PBEsol gives TaBSi2 (space group P3m1, trigonal) a volume of 14 Å³ per atom.
PBE predicts that K2CuBiCl6 (space group Fm-3m, cubic) has a volume of 29 Å³ per atom.
r2SCAN gives MnP-type NiSi (space group Pnma) (at 4 GPa) a density of states within about 0.2 eV of the Fermi level of 0.250 states/eV per atom and a melting point of 1344 K. As measured, NiSi (Pnma) at ambient pressure has a melting point of 992 °C (congruent).
MACE-MPA-0 (machine-learned potential) predicts that Ba2ZrTe4 (space group I4/mmm, tetragonal) has a volume of 39 Å³ per atom.
PET-OMat-S (machine-learned potential) predicts that B2 WMo (space group Pm-3m) (started as CsCl type) has a shear modulus (Hill average) of 133.7 GPa, a Young's modulus (Hill average) of 344.6 GPa, an elastic constant C11 of 474.5 GPa, an elastic constant C12 of 171.6 GPa and an elastic constant C44 of 122.9 GPa.
PBEsol gives BaPbTi2O6 (space group Imm2, orthorhombic) an energy of formation of -2.8 eV per atom.
r2SCAN predicts that K2SnBr6 (space group P2_1/c, monoclinic) has a shortest distance from Sn to its first shell of neighbours of 2.621 Å and a longest distance from Sn to its first shell of neighbours of 2.635 Å.
SevenNet-0 (machine-learned potential) predicts that cotunnite-type SrH2 (space group Pnma, orthorhombic) (-2.4% biaxial strain in the (001) plane) has a volume of 14 Å³ per atom. Measurements on unstrained SrH2 (Pnma) find a volume of 14.93 Å³/atom (293 K, diffraction).
PBE gives Cs2SnPbCl3Br3 (space group Pm, monoclinic) (remark: doubtful) a shortest distance from Cl to its first shell of neighbours of 2.753 Å and a longest distance from Cl to its first shell of neighbours of 2.979 Å.
PBE predicts that an ultrathin sheet of HfZrS2Se2 (+3% biaxial strain in its plane) has an energy relative to the unstrained cell of 17.90 meV/atom and a mean in-plane stress, positive in tension of 2.290 N/m.
MACE-MPA-0+D3(BJ) (machine-learned potential) gives Cs2Se3 (space group Cmc2_1, orthorhombic) (remark: doubtful: it relaxed to a cell whose proportions differ from the given one's by over 8%) an energy of formation of -0.9 eV per atom.
LDA predicts that HfTi7Si8 (space group Cm, monoclinic) (-2.4% uniaxial strain along [010]) has a volume of 14 Å³ per atom.
PBEsol predicts that SiGe (space group Cm, monoclinic) (+2.4% uniaxial strain along [010], other dimensions held) has a hole mass (harmonic mean over directions) of 0.148 m_e, an energy relative to the unstrained cell of 6.045 meV/atom and a uniaxial stress, positive in tension of 3.699 GPa.
r2SCAN predicts that LaLuO3 (space group P3m1, trigonal) (-0.8% uniaxial strain along [0001]) has a computed smallest direct gap of 4.864 eV. Measurements on LaLuO3 (Pnma) find an optical gap of 5.6 eV (at an unstated temperature, on a single crystal).
MACE-MPA-0+D3(BJ) (machine-learned potential) gives LuScAl2O6 (space group R3) (remark: without LO-TO splitting) a top optical phonon of 737 cm⁻¹.
r2SCAN predicts that MoSiC2 (space group R3m, rhombohedral) (remark: doubtful: it includes the strain energy of another functional's geometry) has an energy of formation of 0.2 eV per atom.
PBEsol gives Cd2SnGeO6 (space group R3, rhombohedral) a mean electron mass of 0.19 electron masses.
LDA gives Ti3NiSi4 (space group Pm, monoclinic) (at 7.5 GPa) a computed band gap of 0.0 eV.
PBE+D3 predicts that beta-InSe has a volume of 30 Å³ per atom.
r2SCAN+rVV10 gives AgIn (space group P-6m2, hexagonal) (+4.5% biaxial strain in the (0001) plane, other dimensions held) a computed band gap of 0.0 eV.
PBE gives La3In (space group P6_3/mmc, hexagonal) (-3.6% biaxial strain in the (10-10) plane) a density of states within about 0.2 eV of the Fermi level of 1.192 states/eV per atom.
LDA gives In3P2As (space group P3m1, trigonal) (P3m1 order with 17% unlike pairs) a density of 5.188 g/cm³, a mean distance to the nearest neighbour of 2.547 Å, a lattice constant a of 4.162 Å and a lattice constant c of 20.54 Å.
LDA (VWN) gives TiW (space group P2_1/m, monoclinic) (+1% biaxial strain in the (001) plane) a computed band gap of 0.0 eV.
r2SCAN predicts that HfZr2CN2 (space group P3m1, trigonal) has an energy of formation of -1.7 eV per atom.
PBE predicts that an ultrathin sheet of MoReS4 (-1.6% biaxial strain in its plane) has a work function of 4.5 eV.
LDA gives AlPO4 (space group I-4, tetragonal) a computed band gap of 5.9 eV. Experiment gives AlPO4 (phase not stated) an optical gap of 8.1 eV.
PBEsol predicts that CdBi5 (space group P-62m, hexagonal) (at 6 GPa) (remark: doubtful) has a density of states within about 0.2 eV of the Fermi level of 0.546 states/eV per atom.
r2SCAN predicts that Sr3Ir2O7 (space group Ccce, orthorhombic) (+1% uniaxial strain along [100]) has an energy relative to the unstrained cell of 0.450 meV/atom and a uniaxial stress, positive in tension of 1.179 GPa.
PBEsol predicts that α-Si3N4 (-1% uniaxial strain along [0001]) has a mean electron mass of 0.68 electron masses. As measured, Si3N4 (amorphous) has an electron mass of 0.5 m_e (film, approximate value).
PBE0 predicts that GeSiO4 (space group C2, monoclinic) has a computed smallest direct gap of 6.700 eV.
PET-OMAD-S (machine-learned potential) predicts that SnSi5 (space group P3m1) has an energy of formation of 0.1 eV per atom.
PBE+D3(BJ) gives ReSSe (space group P-6m2) a volume of 18 Å³ per atom.